compound, space group, case, theory, remark, result, measured
Ni3Mo, "Pmmm, no. 47", -, rSCAN, -, "near-Fermi-level density of states (DOS, window half-width ≈ 0.2 eV) 0.973 states/eV per atom; Fermi velocity averaged over the Fermi surface 3.076 10⁵ m/s; energy per atom referenced to the I4/mmm structure 62.11 meV atom⁻¹", -
AgPdTi2, "P4/mmm, no. 123", -, WC, -, Fermi velocity averaged over the Fermi surface 3.148 10⁵ m/s, -
SnCa4As, "P4/mmm, no. 123", -, BEEF-vdW, -, volume per atom 33 Å3/atom, -
ordered ZrSSe0.5Te0.5, "P3m1, no. 156", ε_biax = +1% in the (0001) plane, HSE06+D3(BJ), -, volume per atom 24 Å3/atom, -
BiIn4Sb3, "P-43m, no. 215", +1.6% uniaxial strain parallel to [001], HSE, -, computed VBM–CBM gap 0.0 eV, -
rutile VO2, P42/mnm, +0.75% biaxial strain in the (110) plane, GGA-PBEsol, -, magnetic moment per atom 0.3 Bohr magnetons per atom, -
PbCd3Se3Te, Pmm2, +3% biaxial strain in the (010) plane, optPBE-vdW, -, strain energy per atom 7.927 meV atom⁻¹; average of the two in-plane principal stresses (tension taken as positive) 1.335 GPa, -
RhCoNb10, "C2/m, no. 12", ε_biax = +3% in the (100) plane, PET-OMat-S (machine-learned potential), -, wavenumber of the lowest-lying optical phonon at the Brillouin zone centre (negative if imaginary) -39.21 1/cm, -
WSi2, "Fmmm, no. 69", -, r²SCAN, -, volume per atom 13 Å3/atom, WSi2 (I4/mmm): volume 13.48 Å³/atom (diffraction)
ordered K0.5Na0.5MgAs, "P4mm, no. 99", -, MN15, -, computed smallest valence-to-conduction band gap at the same k-point 2.931 eV, -
TiLa2Te, "R-3m, no. 166", -, PET-OMat-S (machine-learned potential), not the ground state, wavenumber of the lowest-lying optical phonon at the Brillouin zone centre (negative if imaginary) 66.10 1/cm, -
SrSc2HfO6, R3, -, r²SCAN, doubtful, me* 1.93 m_0, -
ZnAuLaCa, "F-43m, no. 216", -, AM05, without LO-TO splitting, ω_max(Γ) 194 1/cm, -
LiRhPdZn, F-43m, -, WC, -, formation energy -0.3 eV/atom, -
ordered Al0.5In0.5AgO2, "P-3m1, no. 164", -, GGA-PBEsol, -, GH 39.83 GPa; Hill-averaged Young's modulus 109.2 GPa; elastic stiffness constant C11 200.2 GPa; elastic stiffness constant C12 85.26 GPa; elastic stiffness constant C13 88.91 GPa, -
ordered Sc2Hf0.5Ti0.5In3, "I4/mmm, no. 139", ε_biax = +2.25% in the (001) plane, optB86b-vdW, -, "near-Fermi-level density of states (DOS, window half-width ≈ 0.4 eV) 0.922 states/eV per atom; highest spin moment of any atom 0.000 μB", -
IrTeBr, "P3m1, no. 156", -, rev-vdW-DF2, -, B0 35 GPa, -
SbBPAs, "Pmm2, no. 25", -, GGA-PBEsol, -, "near-Fermi-level density of states (DOS, window half-width ≈ 0.2 eV) 0.219 states/eV per atom; Fermi velocity averaged over the Fermi surface 7.514 10⁵ m/s; isotropically averaged Drude plasma energy 4.413 eV; ρ × λ (directional average) 24.07 10⁻¹⁶ Ω m²", -
Sc3AgAs2Se2, "P-4m2, no. 115", same cell size and shape as AgAl3As2Se2, r²SCAN, doubtful, average high-frequency dielectric constant 7.803; long-wavelength refractive index n∞ averaged over polarisation directions 2.793, -
ScInAg2Se3S, "P1, no. 1", -, r2SCAN+SOC, doubtful: it includes the strain energy of another functional's geometry, formation energy -0.9 eV/atom, -
NbCrC2, "Pmm2, no. 25", -, HSE, -, B0 324 GPa, -
MnVSe2, "P-4m2, no. 115", -, rVV10, -, computed VBM–CBM gap 0.0 eV, -
ZnGaLa, "C2/m, no. 12", -, r²SCAN, -, volume per atom 23 Å3/atom, -
Ag3Ru, "P-6m2, no. 187", same cell size and shape as RuRh3, HISS, -, computed VBM–CBM gap 0.0 eV, -